First-principles data

## TiMo2CN2 (P3m1)
BEEF-vdW results
remark: doubtful: the cells may be in different spin or electronic states, so their differences needn't come from the stated change
mean density of states in a window of roughly ±0.2 eV centred on EF: 0.349 states/eV per atom

## HfTiSe2Te2 (P3m1)
DFT-r2SCAN results
remark: doubtful: it includes the strain energy of another functional's geometry
ΔEf: -1.2 eV per atom

## B5P2As2Sb (Imm2)
DFT-r2SCAN results
D_calc: 4.716 g cm⁻³
average nearest-neighbor distance: 2.013 Å
length of lattice vector a: 3.378 Å
b-axis length: 16.95 Å
lattice parameter c: 4.768 Å
mean distance d_avg of the 4 nearest atoms from the B site: 2.073 Å

## BaPt2Cu4 (I4/mmm)
SCAN results
ΔEf: -0.2 eV per atom

## zircon-type YVO4, -4.5% biaxial strain in the (001) plane, other dimensions held
DFT-PBEsol results
remark: without LO-TO splitting
top zone-centre optical mode: 988 cm-1
experiment: unstrained YVO4 (I41/amd): highest zone-centre phonon 891 cm⁻¹ (powder, FT-Raman)

## InAl2P2Sb (Cm), +2.4% uniaxial strain along [100]
DFT-HSE06 results
theoretical minimum direct energy gap: 1.645 eV

## BaMgC2O6 (R-3)
OFR2 results
remark: doubtful
orientationally averaged effective hole mass (harmonic average): 2.301 m_0

## Al2CS (P-4m2)
DFT-r2SCAN results
length of lattice vector a: 3.441 Å
lattice parameter c: 5.124 Å
D_calc: 2.684 g cm⁻³
average nearest-neighbor distance: 2.066 Å
shortest S–X distance (X in the first shell): 2.346 Å
maximum distance from S to its first-shell neighbors: 2.346 Å

## TiNb2Si2 (P4/mbm)
WC results
mean density of states in a window of roughly ±0.2 eV centred on EF: 0.289 states/eV per atom

## NiCN2 (R-3m)
DFT-r2SCAN results
mean atomic volume: 10 Å³ per atom
experiment: NiCN2 (P63/mmc): volume 9.98 Å³/atom (293 K, diffraction)

## PtNiSi (P42/mmc)
DFT (LDA) results
mean atomic volume: 14 Å³ per atom

## YPt2Au3 (Imm2)
DFT-HSE06 results
mean atomic volume: 19 Å³ per atom

## La2TeS (P63/mmc)
WC results
mean density of states in a window of roughly ±0.2 eV centred on EF: 0.384 states/eV per atom

## Pt2CuIn (I4/mmm)
PET-OMAD-S (machine-learned potential) results
ΔEf: -0.4 eV per atom

## AgHg2GaS4 (I-42m), +1% biaxial strain in the (001) plane
DFT-HSE06 results
theoretical bandgap: 1.2 eV

## Y2LiSb4 (P-4m2)
DFT-PBEsol results
remark: without LO-TO splitting
top zone-centre optical mode: 461 cm-1